Simulation summary

GGA-PBEsol gives 2H-GaSb (+1% (10-10) biaxial strain) (remark: without LO-TO splitting) a top zone-centre optical mode of 218 cm^-1. Measurements on GaSb (F-43m) find a highest zone-centre phonon of 226 cm⁻¹ (by Raman scattering, on a bulk sample).

HSE gives a two-dimensional (2D) nanosheet of Sn2S3Te (remark: doubtful: the cells may differ in a second way, such as a distortion that only some of them made, so their differences needn't come from the stated change) a calculated minimum direct energy gap of 0.501 eV.

PBE0@PBE predicts that orthorhombic GeF2 (Pnma) (under biaxial strain of +1.5% in the (001) plane, other dimensions fixed) has a calculated minimum direct energy gap of 6.331 eV.

GGA-PBE predicts that trigonal Mo3WN4 (P-3m1) (+1.5% (0001) biaxial strain) has a mean density of states in a window of roughly ±0.2 eV centred on E_F of 0.394 states/eV per atom, an E_strained − E_unstrained of 8.908 meV/atom and a mean biaxial stress (tension positive) of 9.790 GPa.

r²SCAN predicts that orthorhombic NbNiO4 (Immm) (with the lattice vectors of FeNbO4) has a calculated band gap E_g of 0.00 eV.

GGA-PBEsol predicts that tetragonal Ga2CdGeN4 (I-4) (-0.75% (001) biaxial strain) has a lattice constant a of 4.557 Å, a unit-cell parameter c of 9.317 Å, a crystal density of 6.532 g/cc, an average nearest-neighbor distance of 1.939 Å, a shortest Ge–neighbor distance in the first coordination shell of 1.882 Å and a d_max from Ge to its first coordination shell of 1.882 Å.

MACE-MPA-0 (machine-learned potential) predicts that cubic TiZrPb2O6 (Fm-3m) (remark: without LO-TO splitting) has a top zone-centre optical mode of 780 cm^-1.

Tersoff (force field) gives R8 Ge (R-3) (+3% (0001) biaxial strain) an E_strained − E_unstrained of 49.57 meV/atom and a mean biaxial stress (tension positive) of 6.412 GPa.

GGA-PBEsol gives a two-dimensional (2D) nanosheet of GaTe an electron band mass of 0.27 m_0.

r²SCAN predicts that rhombohedral In2AlScO6 (R3) (+1.2% (10-10) biaxial strain) has a volume of 11.4 A^3/atom.

GGA-PBE predicts that trigonal Zn2Cd4S3Se3 (P3m1) (under biaxial strain of +1.5% in the (0001) plane, other dimensions fixed) has an average nearest-neighbor distance of 2.545 Å, a shortest S–neighbor distance in the first coordination shell of 2.369 Å and a d_max from S to its first coordination shell of 2.591 Å.

Stillinger-Weber (force field) predicts that sphalerite-type CdSe (under biaxial strain of +1.5% in the (111) plane, other dimensions fixed) has an E_strained − E_unstrained of 4.973 meV/atom and a mean biaxial stress (tension positive) of 1.867 GPa.

DFT-LDA gives hexagonal NiCoFe2 (P-6m2) (remark: doubtful: it includes the strain energy of another functional's geometry) an E_f of 0.06 eV/atom.

PET-OMAD-S (machine-learned potential) gives rhombohedral GaSc2Y2N5 (R3m) (remark: without LO-TO splitting) a top zone-centre optical mode of 629 cm^-1.

PET-MAD-S 1.6 (machine-learned potential) predicts that trigonal Al3As2Sb (P3m1) has a volume of 25.0 A^3/atom.

GGA-PBEsol gives trigonal Ta2VCN2 (P3m1) a ρ_0 × λ (∥ c) of 110.5 10⁻¹⁶ Ω m².

SevenNet-l3i5 (machine-learned potential) gives rock-salt TmN an E_f of -1.86 eV/atom. In experiments on it, the formation enthalpy is -334 kJ/mol (rock salt).

GGA-PBE predicts that willemite-II Si3N4 (I-43d) (-0.5% (111) biaxial strain) has a lattice constant a of 6.471 Å, a crystal density of 3.439 g/cc, an average nearest-neighbor distance of 1.750 Å, a shortest Si–neighbor distance in the first coordination shell of 1.749 Å, a d_max from Si to its first coordination shell of 1.754 Å and a lattice strain perpendicular to the (111) planes of 0.214 %. As measured, unstrained Si3N4 (β, hexagonal, P63/m) has a density of 3.19 g/cm³ (theoretical density).

r²SCAN gives Ta2AsP (Imm2) (-2% biaxial strain in the (001) plane) a volume of 16.2 A^3/atom.

r2SCAN+rVV10 gives monoclinic NbTaAl2O8 (P2) (remark: doubtful: it includes the strain energy of another functional's geometry) an E_f of -3.19 eV/atom.

PBE+D3(BJ) predicts that hexagonal In2SbI (P6_3mc) (-1% (0001) biaxial strain) (remark: doubtful) has a mean electronic dielectric constant ε_∞ of 11.84 and a long-wavelength index of refraction (isotropic average) of 3.442.

PET-MAD-S 1.6 (machine-learned potential) gives trigonal ZrHfCN (P3m1) a Hill shear modulus of 141.4 GPa, an isotropic Young's modulus in the Voigt–Reuss–Hill (VRH) scheme of 349.9 GPa, a second-order elastic constant C11 of 440.6 GPa, a second-order elastic constant C12 of 115.0 GPa, a second-order elastic constant C13 of 96.32 GPa and a second-order elastic constant C33 of 502.8 GPa.

GGA-PBEsol gives L10 FePd (without spin polarization) a volume of 12.3 A^3/atom.

DFT-LDA predicts that cementite-type Ni3C has an average nearest-neighbor distance of 1.901 Å and an average distance from the Ni site to its 2 nearest neighbors of 1.919 Å.

PET-OMat-S (machine-learned potential) gives orthorhombic NiCoGe2 (Pmc2_1) (-1.5% (100) biaxial strain) a volume of 13.4 A^3/atom.

r2SCAN+D4 gives rhombohedral Sb2Te3 (R-3m) (under biaxial strain of +2% in the (0001) plane, other dimensions fixed) an E_strained − E_unstrained of 7.251 meV/atom and a mean biaxial stress (tension positive) of 1.736 GPa.

rev-vdW-DF2 gives WHfTe4 (P3m1) (at 2 GPa) a dilatation ΔV/V of -5.059 %.

GGA-PBEsol predicts that AuNiO2 (P-4m2) has a volume of 11.8 A^3/atom.

GGA-PBEsol predicts that rhombohedral AlBNAs (R3m) (external pressure of 2 GPa) has a calculated band gap E_g of 0.00 eV.

r²SCAN gives Tl2SnCl6 (Fm-3m) (on the lattice of K2SnCl6) an electron band mass of 0.48 m_0.

GGA-PBE predicts that defect chalcopyrite Ga2CdSe4 (+1.5% (110) biaxial strain) has a volume of 27.6 A^3/atom. Experimentally, unstrained Ga2CdSe4 (I-4) has a volume of 25.28 Å³/atom (diffraction).

GGA-PBE gives orthorhombic Hf3ZrO8 (Cmmm) (applied [001]–[100] shear of +5.4%) (remark: doubtful) a harmonic mean of the directional hole effective masses of 2.147 m_0.